Simulation summary

β-H₂NiO₂, at 2 GPa by r2SCAN+rVV10 → volume strain εV -2.604 %
spinel MnCr₂S₄ by HSE06 (remark: not the ground state) → max. atomic spin moment ms 4.437 μB; vs measured: ordered moment 4.7 μB (powder, for Mn, 4.2 K, neutron diffraction)
L10 TiGa, +2.4% biaxial strain in the (001) plane by r2SCAN → V/N 15.8 Å^3/atom
Co3 Ni1 Ru1 Si10 in Cm, No. 8, at 4 GPa by vdW-DF-cx (remark: doubtful: the cells may differ in a second way, such as a distortion that only some of them made, so their differences needn't come from the stated change) → density of electronic states g(E) within roughly 0.4 eV on either side of the Fermi level 0.286 states/eV per atom